Computed values

Task: estimate the HISS result for RuNi<sub>2</sub>Ge<sub>3</sub> (ruthenium nickel germanide) in P4/mmm, no. 123.
Answer: volume 12.6 Å³/atom

Q: What does HSE06 give for BaNaN (barium sodium nitride) in I4mm, no. 107?
A: The formation energy is 0.40 eV/atom.

Q: What does r²SCAN+D3(BJ)-ATM+SOC give for Ti<sub>4</sub>ZnInO<sub>2</sub> (titanium zinc indium oxide) in P-6m2, no. 187 (-2.4% biaxial strain in the (10-10) plane)?
A: The volume is 13.1 Å³/atom.

Q: What does LDA give for BaTi<sub>2</sub>N<sub>3</sub> (barium titanium nitride) in Immm, no. 71?
A: The density of states within about 0.2 eV of the Fermi level is 0.380 states/eV per atom.

Q: What does GAM give for Cd<sub>2</sub>Zn<sub>3</sub>Te<sub>5</sub> (cadmium zinc telluride) in I-4m2, no. 119?
A: The formation energy is -0.35 eV/atom.

Task: estimate the HISS result for Cl<sub>4</sub>OOsTl in C2/m, no. 12.
Answer: density of states within about 0.2 eV of the Fermi level 0.272 states/eV per atom

Q: What does r2SCAN give for Al<sub>4</sub>AsSb<sub>3</sub> in P-4m2, no. 115?
A: The lattice constant a is 4.287 Å, the lattice constant c is 12.10 Å, the density is 4.096 g/cm³ and the mean distance to the nearest neighbour is 2.608 Å.

Q: What does WC give for intermetallic Mo<sub>4</sub>W<sub>3</sub>Al in Pmmm, no. 47?
A: The computed band gap is 0.00 eV.

Q: What does r2SCAN give for Ag3LuBr6 in R3?
A: The computed band gap is 2.57 eV.

Q: What does r2SCAN give for AsNiSe in Pmn2<sub>1</sub>, no. 31?
A: The volume is 17.1 Å³/atom.
In the lab, AsNiSe (P213) shows a volume of 16.66 Å³/atom (diffraction).

Q: What does HSE06 give for CuGeP<sub>2</sub> in I-42d, no. 122?
A: The formation energy is -0.01 eV/atom.

Q: What does LDA+SOC give for MgTe in Fm-3m (+4.5% biaxial strain in the (111) plane, other dimensions held)?
A: The computed band gap is 0.00 eV.
Experimentally, unstrained MgTe (F-43m) has a band gap of 3.67 eV (2 K).

Q: What does PBEsol give for CaNi4S2O6 in P-3m1 (remark: doubtful)?
A: The net magnetic moment is 0.15 μB/atom.

Q: What does PBEsol give for KNaCu<sub>2</sub>Br<sub>4</sub> (potassium sodium copper bromide) in I222, no. 23?
A: The mean electron effective mass is 0.61 m_e.

Q: What does r2SCAN give for intermetallic RuPd<sub>5</sub> in P-62m, no. 189?
A: The lattice constant c is 4.514 Å.

Task: estimate the HSE06 result for intermetallic CdAuSn in F-43m, no. 216.
Answer: computed band gap 0.00 eV

Q: What does PBEsol give for ZnSe (zinc selenide) in I4/m, no. 87 (remark: doubtful)?
A: The static dielectric constant is 8.9.
As measured, ZnSe (zincblende, F-43m) has a static permittivity of 9.2.

Q: What does LDA give for FNa<sub>3</sub>Te in Pm-3m, no. 221?
A: The computed smallest direct gap is 2.371 eV.

Task: estimate the AM05 result for CoRu3Pd4Si4 in I-42m.
Answer: net magnetic moment 0.13 μB/atom

Q: What does PET-MAD-S 1.6+D3(BJ) (machine-learned potential) give for InGa<sub>2</sub>Sb<sub>3</sub> (indium gallium antimonide) in I-4m2, no. 119 (at 3 GPa)?
A: The mean lattice thermal conductivity at 300 K is 12.59 W/(m K), the lattice thermal conductivity across the c axis at 300 K is 14.19 W/(m K) and the mean lattice thermal conductivity at 300 K with a single isotope of each element is 12.72 W/(m K).

Q: What does r²SCAN+rVV10 give for GaIn<sub>3</sub>Se<sub>2</sub>Te<sub>2</sub> in R3m, no. 160?
A: The volume is 31.2 Å³/atom.

Task: estimate the PBEsol result for Ba<sub>2</sub>CaRuS<sub>6</sub> (barium calcium ruthenium sulfide) in I4/m, no. 87.
Answer: volume 23.0 Å³/atom

Q: What does HSE06 give for ReIr5 in Cmmm (+3% biaxial strain in the (001) plane)?
A: The computed band gap is 0.00 eV.

Task: estimate the r²SCAN-L result for AsBi<sub>3</sub>Te<sub>6</sub> in R3m, no. 160.
Answer: mean electron effective mass 0.17 m_e